ordered In0.2Ga0.8As (I-4) by GGA-PBEsol → formation enthalpy -0.28 eV per atom
InGaAl2O6 (R3), neutral Ga on the Al site (site 2 of 2), vs. pure elements, 40 atoms/cell by r²SCAN (remark: doubtful: it includes the strain energy of another functional's geometry) → formation energy 3.02 eV
trigonal tellurium, (0001) surface, 18.0 Å thick film by BLYP → electron affinity 4.75 eV [measured: Te (P3121): electron affinity 4.6 eV]
WMo4 (Fmmm), (010) surface, 4.4 Å film by GGA-PBE → work function φ 4.20 eV
ordered MgS0.6Se0.4 (Cm), (010) surface, 8.2 Å thick film by HSE → VBM depth below vacuum 6.97 eV
Sr2HfZrO6 (I4/m), N on the O site (2-fold site), 1/18 substitution by GGA-PBE → ΔE_sub 5.55 eV
ordered In0.5Ga0.5P (P3m1), neutral In vacancy defect, supercell size: 36 atoms by WC (remark: doubtful) → total magnetization of the cell 0.249 μB, largest local spin magnetic moment μ_spin 0.045 μB
beta-silicon nitride (P6_3/m) by r²SCAN → volume per atom 10.4 Å^3/atom [measured: volume 10.40 Å³/atom (295 K, diffraction)]
4H-elemental silver, (0001) surface, 11.9 Å thick film by RPBE → surface energy 0.52 J/m2 [measured: Ag (Fm-3m): mean surface energy 1.14 J/m² (crystal-vapour)]
ScAgGe (P-62m), (10-10) surface, 3.9 Å film by GGA-PBEsol → calculated band gap 0.00 eV
C15 ZrV2, Hf on the Zr site, 1/8 substitution by SevenNet-0 (machine-learned potential) → ΔE_sub -0.14 eV
LiTi3S6 (P-3m1), neutral Li on the Ti site (site 2 of 2), vs. pure elements, 30 atoms/cell by PET-OMat-S (machine-learned potential) (remark: doubtful: it includes the strain energy of another functional's geometry) → formation energy 2.66 eV
ordered Sc0.5Al0.5N (R-3m) by MACE-MPA-0 (machine-learned potential) → volume per atom 10.0 Å^3/atom
LaYO3 (P3m1) by PBE0@PBE → calculated band gap 6.67 eV
YTiSi (P4/nmm), neutral Ti vacancy defect, vs. pure elements, 24 atoms/cell by r²SCAN (remark: doubtful: it includes the strain energy of another functional's geometry) → formation energy 2.75 eV
bcc iron, (001) surface, 17.0 Å thick film by EAM (force field) → surface energy 2.46 J/m2 [measured: Fe (Im-3m): mean surface energy 2.17 J/m²]
Al7InP3As2Sb3 (Pm) by GGA-PBEsol → formation enthalpy -0.27 eV per atom
LiNO2 (Imm2), (110) surface, 13.9 Å thick film by GGA-PBE → mean nearest-neighbour distance 1.504 Å, geometric slab thickness excluding atomic radii 12.22 Å, minimum atomic pair distance r_min 1.258 Å
LiRuIn2 (Fm-3m), (110) surface, 6.8 Å thick film by r²SCAN (remark: doubtful: it includes the strain energy of another functional's geometry) → surface energy 1.04 J/m2
Al2CTe (R3m), (11-20) surface, 3.6 Å film by GGA-PBEsol → calculated lowest direct band-gap energy E_dir 1.597 eV
hafnium monocarbide, (001) slab, approx. thickness 12 Å, Nb instead of the outermost Hf by GGA-PBE → mean nearest-neighbour distance 2.193 Å, vertical height h between the lowest and highest atoms 9.160 Å, distance from a substituent to the closest unsubstituted atom of the slab 2.047 Å
ordered Cd0.5Zn0.5Se (P3m1), (11-20) surface, 8.3 Å thick film by GGA-PBEsol → mean nearest-neighbour distance 2.451 Å, geometric slab thickness excluding atomic radii 6.896 Å, minimum atomic pair distance r_min 2.372 Å
titanium, (10-10) slab, approx. thickness 13 Å, Al instead of the outermost Ti by WC → density of states within about 0.2 eV of the Fermi energy 0.974 states/eV per atom
WMo2SnTe8 (Pm) by vdW-DF-C09 → density of states within about 0.4 eV of the Fermi energy 0.450 states/eV per atom